At the r2SCAN+SOC level, Zr2BC (Amm2) shows a cell volume per atom of 12.7 Å^3/atom.

According to DFT-PBEsol, TiVC2 (R-3m) has a lowest Γ-point phonon frequency excluding acoustic modes (imaginary reported as negative) of 236.6 cm^-1, a phonon contribution to the basal-plane electrical resistivity at room temperature of 23.76 uOhm cm, a phonon-limited resistivity along the c axis at room temperature of 21.14 uOhm cm, a total EPC strength λ of 0.490 and an electron mean free path (EMFP) at room temperature of 5.023 nm.

According to TASK, YNbO4 (P2/c) has an effective mass of electrons of 2.13 m₀.

According to DFT-HSE06, TiNb3 (P4/nmm) has a ΔHf of 0.05 eV/atom.

At the HISS level, TaPtAl (F-43m) shows a cell volume per atom of 18.1 Å^3/atom.

At the DFT-PBEsol level, Ga2AlBAs4 (P-42m) (remark: doubtful) shows a relative permittivity εr (electronic contribution, averaged over directions) of 13.13 and a n∞ (orientational average) of 3.623.

According to DFT (LDA), BaAu2Cu3 (P6/mmm) has a ΔHf of -0.22 eV/atom.

At the r2SCAN+D3(BJ) level, MgZn2O3 (Cmc2_1) (remark: doubtful: it includes the strain energy of another functional's geometry) shows a ΔHf of -2.06 eV/atom.

At the MACE-MPA-0 (machine-learned potential) level, Si7C (Amm2) (-1% (010) biaxial strain) shows a cell volume per atom of 17.5 Å^3/atom.

At the DFT-r2SCAN level, PbCdSTe (R3m) shows a lowest Γ-point phonon frequency excluding acoustic modes (imaginary reported as negative) of 40.45 cm^-1.

At the WC level, KAuSe2 (P4/mbm) shows a theoretical bandgap of 0.82 eV.

According to HSE12, Cu4Bi (I4/m) (remark: without LO-TO splitting) has a highest Γ-point phonon frequency of 170 cm^-1.

According to HSE06+D3, S (Cmme) (at 1.5 GPa) (remark: without LO-TO splitting) has a highest Γ-point phonon frequency of 779 cm^-1. As measured, S (Fddd) at ambient pressure has a highest zone-centre phonon of 477 cm⁻¹ (the highest of the modes with A_g symmetry, below 20 K, by vibrational spectroscopy).

At the DFT-PBEsol level, AgTaCu2 (P-6m2) shows a density of electronic states g(E) within roughly 0.2 eV on either side of the Fermi level of 0.537 states/eV per atom, a Fermi velocity averaged over the Fermi surface of 5.318 10⁵ m/s, a GH of 41.51 GPa, a Young's modulus (Voigt–Reuss–Hill average) of 114.0 GPa, a C11 of 210.3 GPa and a C12 of 150.3 GPa.

At the DFT-PBEsol level, ScHfZnCd (P4mm) shows a density of electronic states g(E) within roughly 0.2 eV on either side of the Fermi level of 0.819 states/eV per atom, a Fermi velocity averaged over the Fermi surface of 2.492 10⁵ m/s, a GH of 31.92 GPa, a Young's modulus (Voigt–Reuss–Hill average) of 86.21 GPa, a C11 of 121.5 GPa and a C12 of 73.76 GPa.

At the DFT-PBEsol level, InGaAl2P4 (Cm) (-4.5% (001) biaxial strain) (remark: doubtful) shows a static k value of 11.7.

According to DFT-r2SCAN, BaReF6 (R-3) (remark: doubtful) has an effective mass of electrons of 3.84 m₀.

At the rev-vdW-DF2 level, MgLaAu2Zn2 (P-3m1) shows a cell volume per atom of 20.4 Å^3/atom.

According to DFT-PBEsol, NaMgCuF6 (P312) (remark: without LO-TO splitting) has a highest Γ-point phonon frequency of 475 cm^-1.

According to HSE06+BSE, BeO (P4_2/mnm) (at 5 GPa) has a binding energy E_bind of the lowest momentum-direct exciton of 0.749 eV and a refractive index n at 589 nm with electron-hole interaction of 1.754. In experiments on BeO (bromellite (wurtzite type), P63mc) at ambient pressure, the refractive index is 1.719 (at 589 nm). In experiments on BeO (wurtzite, P63mc) at ambient pressure, the exciton binding energy is 175 meV.

According to SOGGA, Si2Ge3 (C2/m) (remark: doubtful: it includes the strain energy of another functional's geometry) has a ΔHf of 0.01 eV/atom.

According to Stillinger-Weber (force field), Cd2Hg2ZnSe5 (Cm) (remark: without LO-TO splitting) has a highest Γ-point phonon frequency of 303 cm^-1.

At the WC level, TlKHgTe (F-43m) shows a theoretical bandgap of 1.21 eV.

According to SCAN+rVV10, Zr2Co (I4/mcm) has a ΔHf of -0.25 eV/atom. As measured, Zr2Co (I4/mcm) has a formation enthalpy of -79.19 kJ/mol (298 K, direct synthesis calorimetry).